DFT (r2SCAN) predicts that Be2Sn2As3P [C2] has a shear modulus μ of 48.6 GPa, a Young modulus of 119 GPa, a ν of 0.22, a volumetric mass density of 4.91 g cm⁻³, a bulk modulus B of 70.5 GPa and a universal elastic anisotropy index of 0.35.

DFT (r2SCAN) predicts that Na4SnO4 [Cmcm] has a cell volume per atom of 14.9 Å^3/atom. Experimentally, Na4SnO4 (P-1) has a volume of 15.05 Å³/atom (293 K, diffraction).

DFT (r2SCAN) predicts that Zr2NbAl [Cmcm] has a formation energy per atom of -0.25 eV per atom.

DFT (r2SCAN) predicts that TiAu6In2 [C2/m] has a density of states at the Fermi level of 0.40 per eV per atom.

DFT (r2SCAN) gives LaMg2Pd2 [I4/mmm] (remark: metallic, and in good metals electrons carry most of the heat) a carrier thermal conductivity at 300 K according to the Wiedemann–Franz law of 52 W/m·K, a Pugh's ductility index (B/G) of 3.90, a longitudinal wave velocity of 4.01 km s⁻¹, a transverse speed of sound of 1.75 km s⁻¹, an average elastic wave velocity vm of 1.98 km s⁻¹, a Debye temperature TD of 212 K and a minimum phonon thermal conductivity of 0.54 W/m·K.

r²SCAN+U+rVV10 shifted to the HSE06 gap gives MnTiCl6 [P-31m] a n⊥c (λ = 589 nm) of 2.07 and a real part of the refractive index for E ∥ c at 589 nm of 2.24.

r²SCAN+rVV10 shifted to the HSE06 gap gives C5H6O4Zn [P2/c] a refractive index at 589 nm for light polarized at 41° to a of 1.58, a refractive index at 589 nm for light polarized along b of 1.64 and a n at 589 nm along the indicatrix axis 40° from the crystallographic c axis of 1.67.

r²SCAN shifted to the HSE06 gap predicts that Y2ZnS4 [Pnma] has a refractive index in the long-wavelength limit of 2.30, a high-frequency dielectric constant of 5.31, an optical constant n at 589 nm of 2.42, a Δn(λ → ∞) of 0.013, a birefringence at 589 nm of 0.017 and an Abbe no. of 16.

r²SCAN+rVV10 predicts that TlPrIn2I6 [R3] has an average partial charge on thallium by Bader partitioning of 0.62 e, an average partial charge on praseodymium by Bader partitioning of 1.90 e, an average partial charge on indium by Bader partitioning of 0.66 e and an average partial charge on iodine by Bader partitioning of -0.64 e.

DFT (r2SCAN) predicts that CsCuH2 [R-3m] has a Cs 5p orbital occupancy per atom of 6.0, a centre of gravity of the occupied Cs 5p states with respect to the top of the valence band of -10.16 eV, a Cu 3d orbital occupancy per atom of 9.8, a centre of gravity of the occupied Cu 3d states with respect to the top of the valence band of -2.02 eV, a H 1s orbital occupancy per atom of 1.5 and a centre of gravity of the occupied H 1s states with respect to the top of the valence band of -4.04 eV.

DFT (r2SCAN) gives TiCrFeGa [F-43m] a Ga 4s orbital occupancy per atom of 1.2, a centre of gravity of the occupied Ga 4s states with respect to the top of the valence band of -7.68 eV, a Ga 4p orbital occupancy per atom of 2.7 and a centre of gravity of the occupied Ga 4p states with respect to the top of the valence band of -3.42 eV.

DFT (r2SCAN) predicts that MnFeGe [Pnma] has a formation energy per atom of -0.08 eV per atom.

r²SCAN+rVV10 gives InGaAlSb3 [Imm2] an Al 3p orbital occupancy per atom of 1.9, a Sb 5s orbital occupancy per atom of 1.4, a centre of gravity of the occupied Sb 5s states with respect to the top of the valence band of -9.54 eV, a Sb 5p orbital occupancy per atom of 3.5 and a centre of gravity of the occupied Sb 5p states with respect to the top of the valence band of -2.76 eV.

DFT (r2SCAN) gives Sr4Pd4Si [P42/n] an ε″ (interband, 3 eV) of 5.8 and an ε″ (interband, 5 eV) of 4.5.

DFT (r2SCAN) predicts that Li3GdSb2 [P-3m1] has a net magnetization of 0.00 μ_B/atom.

DFT (r2SCAN) gives CaAu8Zn4 [I4/mmm] (remark: metallic, and in good metals electrons carry most of the heat) a Pugh's ductility index (B/G) of 4.96, a longitudinal wave velocity of 3.24 km s⁻¹, a transverse speed of sound of 1.29 km s⁻¹, an average elastic wave velocity vm of 1.46 km s⁻¹, a Debye temperature TD of 168 K and a minimum phonon thermal conductivity of 0.48 W/m·K.